Computed values

PBEsol run on MnRh2Si in I4/mmm finished: total magnetic moment per atom = 1.08 μB per atom
r2SCAN run on VPtS₂Se₂ in C2/m, isolated sheet, N = 2 layers finished: total magnetic moment per atom = 0.19 μB per atom
r2SCAN run on CaMnFeSi2 in I-4m2, (100) surface, 3.8 Å film (remark: doubtful) finished: total magnetic moment per atom = 1.10 μB per atom
PBEsol run on EuIn₄ in C2/m finished: total magnetic moment per atom = 1.40 μB per atom
PBEsol run on V8Ni in I4/mmm, (100) surface, 13.0 Å film finished: total magnetic moment per atom = 0.24 μB per atom
r2SCAN run on VAlO₃(001) slab in P2₁/m, 14.0 Å thick film (remark: not the ground state) finished: total magnetic moment per atom = 0.40 μB per atom
N12 run on YFeIrSi₂(100) slab in I4̄m2, 8.0 Å thick film finished: total magnetic moment per atom = 0.16 μB per atom
SCAN+rVV10 run on Fe₃S₄ in P6₃/m finished: total magnetic moment per atom = 1.50 μB per atom [observed: Fe3S4 (Fd-3m): saturation moment per atom = 0.4843 μB (powder, 10 K, magnetometry)]